{"formula": "MoSi2-type CuHf2", "sg": "No. 139", "xc": "r²SCAN", "volume [A^3/atom]": 19, "observed": "volume 18.64 Å³/atom (diffraction)"}
{"formula": "Ca2NiIr", "sg": "R3m", "xc": "r2SCAN+rVV10", "volume [A^3/atom]": 26}
{"formula": "GaIrLi2", "sg": "No. 216", "xc": "r²SCAN", "volume [A^3/atom]": 13, "observed": "GaIrLi2 (Fm-3m): volume 13.77 Å³/atom (diffraction)"}
{"formula": "In5Ce2Cl12", "sg": "No. 12", "xc": "r2SCAN+U", "volume [A^3/atom]": 29}
{"formula": "BaCu2Sn2", "sg": "I4/mmm", "xc": "r²SCAN", "volume [A^3/atom]": 24}
{"formula": "Hg4OF6", "sg": "No. 186", "xc": "r²SCAN", "volume [A^3/atom]": 14, "observed": "volume 14.19 Å³/atom (diffraction)"}
{"formula": "Al4ZnCu7", "sg": "No. 2", "xc": "r²SCAN", "volume [A^3/atom]": 13}
{"formula": "GaSc4GeC2", "sg": "No. 187", "xc": "r²SCAN", "volume [A^3/atom]": 17}
{"formula": "V3Fe5", "sg": "Cmmm", "xc": "r²SCAN", "volume [A^3/atom]": 12}
{"formula": "La2NiTiO6", "sg": "R-3", "xc": "r2SCAN+U", "volume [A^3/atom]": 12}
{"formula": "Co5La", "sg": "No. 65", "xc": "r²SCAN", "volume [A^3/atom]": 15, "observed": "Co5La (P6/mmm): volume 14.96 Å³/atom (diffraction)"}
{"formula": "C6H12N6O9Pb", "sg": "No. 2", "xc": "r2SCAN+rVV10", "volume [A^3/atom]": 10, "observed": "volume 9.94 Å³/atom (110 K, diffraction)"}
{"formula": "Re3Er2Si5", "sg": "No. 128", "xc": "r²SCAN", "volume [A^3/atom]": 16}
{"formula": "K4P2S6", "sg": "No. 14", "xc": "r2SCAN+rVV10", "volume [A^3/atom]": 27}
{"formula": "Co2NiCu", "sg": "P4mm", "xc": "r²SCAN", "volume [A^3/atom]": 11}
{"formula": "Ga3Sr2Si", "sg": "No. 69", "xc": "r²SCAN", "volume [A^3/atom]": 25}
{"formula": "ZrScC", "sg": "No. 12", "xc": "r²SCAN", "volume [A^3/atom]": 17}
{"formula": "RhCuAg2Cl6", "sg": "No. 1", "xc": "r2SCAN+rVV10", "volume [A^3/atom]": 21}
{"formula": "Zn11MgLa", "sg": "No. 12", "xc": "r²SCAN", "volume [A^3/atom]": 16}
{"formula": "Ga8Ag2Rh", "sg": "No. 12", "xc": "r²SCAN", "volume [A^3/atom]": 18}
{"formula": "NbCoPt6", "sg": "C2/m", "xc": "r²SCAN", "volume [A^3/atom]": 15}
{"formula": "β-Pd3Nb", "sg": "No. 59", "xc": "r²SCAN", "volume [A^3/atom]": 15, "observed": "volume 15.06 Å³/atom (diffraction)"}
{"formula": "C10H13N5O4", "sg": "No. 4", "xc": "r2SCAN+rVV10", "volume [A^3/atom]": 8}
{"formula": "UAg2Cs2Te4", "sg": "No. 12", "xc": "r2SCAN+rVV10", "volume [A^3/atom]": 35}
{"formula": "GdNdCs2S4", "sg": "No. 164", "xc": "r2SCAN+rVV10", "volume [A^3/atom]": 30}
{"formula": "V3Sb4", "sg": "No. 12", "xc": "r²SCAN", "volume [A^3/atom]": 21}
{"formula": "CrMoP2", "sg": "No. 194", "xc": "r²SCAN", "volume [A^3/atom]": 14}
{"formula": "Pd2NiB", "sg": "No. 51", "xc": "r²SCAN", "volume [A^3/atom]": 12}
{"formula": "LiPaAt6", "sg": "C2", "xc": "r2SCAN+rVV10", "volume [A^3/atom]": 43}
{"formula": "RuRa2F8", "sg": "No. 12", "xc": "r²SCAN", "volume [A^3/atom]": 19}
{"formula": "ordered Ba2.5Sr0.5Ga2", "sg": "No. 12", "xc": "r²SCAN", "volume [A^3/atom]": 43}
{"formula": "LiVCl2F4", "sg": "I4/mmm", "xc": "r2SCAN+rVV10", "volume [A^3/atom]": 17}